Calculated properties

crystal & space group & case & measured & method & remark & cell volume per atom [Å3/atom] \\
\hline
C15 TaCo$_2$ & Fd$\bar{3}$m & - & volume = 12.59 Å³/atom (diffraction) & PBE & - & 12.7 \\
praseodymium nitride & Fm$\bar{3}$m & -0.5% biaxial strain in the (001) plane & unstrained PrN (Fm-3m): volume = 17.12 Å³/atom (diffraction) & SevenNet-0 (machine-learned potential) & - & 17.7 \\
LaPd2Sb2 & P4/nmm & - & - & MACE-MPA-0 (machine-learned potential) & - & 23.3 \\
NbZrTi$_2$Si$_4$ & Pmmm & +1.6% uniaxial strain along [001] & - & PET-OMAD-S (machine-learned potential) & - & 15.5 \\
ZrMoN2 & Pnnm & - & - & PBEsol & - & 10.9 \\
LiC & Immm & - & volume = 11.99 Å³/atom (diffraction) & MACE-MPA-0 (machine-learned potential) & - & 11.7 \\
NiSn & Pnma & -0.75% uniaxial strain along [001] & unstrained NiSn (P63/mmc): volume = 18.18 Å³/atom (diffraction) & PBEsol & - & 16.1 \\
TaSiC$_2$ & P6$_3$mc & at 3 GPa & - & r2SCAN & - & 12.1 \\
Fe$_2$GaAl & P4/mmm & - & - & PBE & - & 12.0 \\
titanium orthosilicate & C2/m & +3% uniaxial strain along [010] & - & PET-MAD-S 1.6+D3(BJ) (machine-learned potential) & - & 9.9 \\
Zn$_2$SSe & P$\bar{4}$m2 & +2.4% uniaxial strain along [001] & - & LDA & - & 20.3 \\
Cd$_2$SSe & P3m1 & +1.5% uniaxial strain along [0001] & - & PET-OMAD-S (machine-learned potential) & - & 26.5 \\
zinc-blende CdS & F-43m & - & volume = 24.81 Å³/atom (diffraction) & PET-OMat-S (machine-learned potential) & - & 26.1 \\
Au$_2$CdMnCl$_6$ & R3 & - & - & MACE-MPA-0 (machine-learned potential) & doubtful: it relaxed to a cell whose proportions differ from the given one's by over 8% & 28.7 \\
gamma-VH2 & Fm-3m & - & volume = 6.49 Å³/atom (diffraction) & PBE & - & 6.2 \\
BaCaTi2O6 & P4/mmm & - & - & rigid-ion Morse (force field) & - & 12.1 \\
tetragonal hafnium oxide & - & -3% biaxial strain in the (001) plane & unstrained HfO2 (P21/c): volume = 11.53 Å³/atom (diffraction) & PBEsol & - & 10.3 \\
Ti$_3$AlSi$_2$ & P6$_3$/mmc & - & - & optB88-vdW & - & 17.5 \\
Cd2HgSTe2 & Imm2 & - & - & LDA & - & 30.4 \\
InCuH$_2$O$_2$ & C2 & at 8 GPa & - & PET-OMat-S (machine-learned potential) & - & 10.3 \\
MoAg & P4/mmm & - & - & PET-OMat-S (machine-learned potential) & - & 16.4 \\
Pb$_4$MoWCr$_2$O$_{12}$ & I4/mmm & - & - & rSCAN & not the ground state; doubtful & 12.3 \\
tantalum nitride & P6$_3$/mmc & - & volume = 9.89 Å³/atom (diffraction) & LAK & - & 10.9 \\
In$_4$GaAlAs$_6$ & Cm & at 4 GPa & - & MACE-MPA-0 (machine-learned potential) & - & 25.9 \\
CaCeFe$_2$O$_6$ & R32 & at 4 GPa & - & CHGNet 0.3.0 (machine-learned potential) & - & 11.4 \\
L12 FePd3 & Pm-3m & +0.8% biaxial strain in the (110) plane & - & PBE & - & 14.8 \\
α′-gallium(III) sulfide & Cc & - & volume = 21.34 Å³/atom (294 K, diffraction) & PET-OMat-S (machine-learned potential) & - & 22.9 \\
LaTiAl$_2$O$_6$ & R32 & at 7.5 GPa & - & PET-OMat-S (machine-learned potential) & - & 10.1 \\
HfZrVN$_3$ & Imm2 & -1% biaxial strain in the (001) plane & - & SevenNet-l3i5 (machine-learned potential) & - & 10.9 \\
Cd$_4$SSe$_3$ & Pmmm & - & - & PBEsol & - & 21.6 \\
dicesium trisulfide & Cmc2$_1$ & -2% biaxial strain in the (010) plane & unstrained Cs2S3 (Cmc21): volume = 34.21 Å³/atom (diffraction) & PBEsol & - & 32.3 \\
CdHgS$_2$ & Cm & - & - & PET-OMat-S (machine-learned potential) & - & 26.6 \\